Formula  Space group  experiment  Theory  Remark  E_form [eV/atom]
NbNi3  Pmmn  formation enthalpy = -0.33 eV per atom (give or take 0.049, by calorimetry)  PET-OMat-S (machine-learned potential)  -  -0.29
TaZrC  P3m1  -  r²SCAN+rVV10  doubtful: it includes the strain energy of another functional's geometry  -0.65
AgSrLaTeO₆  F4̄3m  -  MACE-MPA-0 (machine-learned potential)  -  -1.92
Ti2HfCN2  Imm2  -  MS2  doubtful: it includes the strain energy of another functional's geometry  -1.52
CrFeBP  Pmn2₁  -  PBE+D2  doubtful: it includes the strain energy of another functional's geometry  -0.25
GaAl₂N₃  P3m1  -  PET-OMAD-S (machine-learned potential)  -  -1.18
LiHg  R3̄m  LiHg (Pm-3m): formation enthalpy = -20.8 kcal/mol  DFT-PBE  doubtful: it includes the strain energy of another functional's geometry  -0.25
Cd₂Hg₃Se₂Te₃  Cm  -  DFT (r2SCAN)  -  -0.38
HgZnSeTe  P3m1  -  PET-MAD-S 1.6 (machine-learned potential)  -  -0.45
AlB2-type YB₂  -  -  rev-vdW-DF2  -  -0.64
TeI₂  P4₂/mnm  -  MACE-MPA-0 (machine-learned potential)  doubtful: it includes the strain energy of another functional's geometry  -0.22
Sr₂OTe  R3̄m  -  SevenNet-0 (machine-learned potential)  -  -2.02
VPtSi  F-43m  -  DFT (r2SCAN)  doubtful: it includes the strain energy of another functional's geometry  -0.56
LaBiAl₂O₆  P3̄m1  -  DFT (r2SCAN)  -  -2.68
Li2GdIn  Fm-3m  -  DFT-PBE  -  -0.30
Sr₂CuAsO₆  Fm3̄m  -  DFT-PBEsol  -  -1.85